Simulation summary

Compound  Space group  Theory  Result  expt.
As1 Au3 K1 Na2 Sb1  R3m  r2SCAN  harmonic average of the effective mass of holes over crystal directions 0.161 m0; largest normal-mode wavenumber at the simulation cell's Brillouin-zone center 221.8 cm⁻¹; ΔH_mix relative to KNa2Au3As2 (R-3m) and KNa2Au3Sb2 (R-3m) 3.693 meV per atom  -
α-V2O5  Pmmn  HLE17  calculated E_g^dir 2.171 eV  smallest direct gap = 2.3 eV (powder, diffuse reflectance)
S1 Se1 Zn2  P3m1  DD-r2SCANH  calculated E_g^dir 3.044 eV  -
Mg1 Se5 Sn4  C2/m  r2SCAN  enthalpy of formation -0.6 eV per atom  -
Ta2 Ti2 W3  R-3m  EAM (force field)  average volume per atom 17 Å^3/atom  -
Rb2AcYS4  P2/m  PBEsol  bulk modulus B 41 GPa  -
TiGeO4  Pmn21  PET-OMat-S (machine-learned potential)  average volume per atom 10 Å^3/atom  -
As1 Cu1 Mg1  P63mc  r2SCAN  lowest zone-centre optic mode frequency (negative when imaginary) 34.02 cm⁻¹  -